{"compound": "full-Heusler GaMnCo2", "system": "-2% (111) biaxial strain", "expt.": "unstrained GaMnCo2 (L21, Fm-3m): ordered moment = 3 μB (for Mn)", "method": "N12", "average DOS within approximately ±0.2 eV of the Fermi level [states/eV per atom]": 0.500, "avg. Fermi velocity v_F [10⁵ m/s]": 1.824, "spin polarization P close to the Fermi level [%]": 80.84, "largest on-site spin moment [Bohr magnetons]": 2.569, "total energy per atom referenced to zero strain [meV atom⁻¹]": 13.14, "half-trace of the in-plane stress tensor (compression negative) [GPa]": -9.388}
{"compound": "Al2NP", "space_group": "Pmn21", "method": "BLYP", "calculated band gap [eV]": 0.4}
{"compound": "Au3Pd", "space_group": "Fmmm", "method": "DFT-r2SCAN", "unit-cell parameter a [angstrom]": 5.773, "lattice parameter b [angstrom]": 5.815, "lattice parameter c [angstrom]": 8.014, "crystal density [g/cm³]": 17.21, "nearest-neighbor distance averaged over all atoms [angstrom]": 2.865, "Au–neighbour distance averaged over the 12 closest atoms [angstrom]": 2.876}
{"compound": "AgLi7O4", "space_group": "P-43m", "method": "DFT-r2SCAN", "directionally averaged hole effective mass (harmonic mean) [m₀]": 1.846}
{"compound": "GaNi4As3", "space_group": "P-6m2", "method": "HSE12s+SOC", "calculated band gap [eV]": 0.0}
{"compound": "SnZn2In", "space_group": "Fm-3m", "method": "DFT-HSE06", "formation energy [eV per atom]": 0.2}
{"compound": "Cu3Mg2Si", "space_group": "R-3m", "method": "r²SCAN-L", "calculated band gap [eV]": 0.0}
{"compound": "ordered Mg0.25Cd0.75Se0.25Te0.75", "space_group": "Pm", "system": "constrained to the MgCd3STe3 lattice", "method": "HSEsol", "calculated direct band gap [eV]": 1.446}
{"compound": "HgLi2SiSe2Te2", "space_group": "Fmm2", "system": "shear strain of +1.2% between the [010] and [100] directions", "method": "DSH+SOC", "calculated direct band gap [eV]": 1.618}
{"compound": "ordered GaP0.25As0.5Sb0.25", "space_group": "P-42m", "method": "DFT-r2SCAN", "remark": "without LO-TO splitting", "highest optical phonon frequency at Γ [cm⁻¹]": 329}
{"compound": "In3AlAs4", "space_group": "Pmm2", "method": "DFT-r2SCAN", "mean atomic volume [Å³/atom]": 27}
{"compound": "MgScAu2", "space_group": "P63/mmc", "method": "DFT-r2SCAN", "average DOS within approximately ±0.2 eV of the Fermi level [states/eV per atom]": 0.625}
{"compound": "CrInCaF6", "space_group": "P312", "system": "constrained to the CaInVF6 lattice", "method": "SevenNet-l3i5 (machine-learned potential)", "lowest zone-centre optic mode frequency (negative when imaginary) [cm⁻¹]": 36.60}
{"compound": "HgF", "space_group": "I4/mmm", "system": "at 2 GPa", "method": "revM06", "calculated direct band gap [eV]": 5.213}
{"compound": "ScRhAg2", "space_group": "I4/mmm", "method": "r²SCAN-L", "average DOS within approximately ±0.2 eV of the Fermi level [states/eV per atom]": 0.381, "avg. Fermi velocity v_F [10⁵ m/s]": 5.175}
{"compound": "ordered Cs0.5Na2.5Bi", "space_group": "P3m1", "method": "DFT-PBEsol", "mean atomic volume [Å³/atom]": 36}
{"compound": "IrKRb2Br6", "space_group": "Fm-3m", "method": "MS-PBEl", "mean atomic volume [Å³/atom]": 37}
{"compound": "CO2", "space_group": "R-3c", "system": "under 3 GPa pressure", "expt.": "CO2 (Pa-3) at ambient pressure: volume = 14.82 Å³/atom (150 K, diffraction)", "method": "r²SCAN+rVV10", "mean atomic volume [Å³/atom]": 12}
{"compound": "ZrSe2I2", "space_group": "C2/m", "system": "+1% (001) biaxial strain", "method": "r²SCAN+D3(BJ)-ATM", "mean atomic volume [Å³/atom]": 34}
{"compound": "ordered AlP0.6As0.4", "space_group": "Imm2", "method": "DFT-PBEsol", "remark": "without LO-TO splitting", "highest optical phonon frequency at Γ [cm⁻¹]": 436}
{"compound": "In3Zn3As2PTe3", "space_group": "Cm", "method": "DFT-PBEsol", "incompressibility [GPa]": 54}
{"compound": "CaLuGaSi", "space_group": "Amm2", "method": "vdW-DF", "remark": "doubtful", "avg. Fermi velocity v_F [10⁵ m/s]": 3.093}
{"compound": "ordered Pb2CdSe2.5Te0.5", "space_group": "P-3m1", "method": "PET-MAD-S 1.6 (machine-learned potential)", "mean atomic volume [Å³/atom]": 28}
{"compound": "Al6PAs3Sb2", "space_group": "P3m1", "system": "constrained to the Ga6PAs3Sb2 lattice", "method": "HISS", "calculated band gap [eV]": 1.5}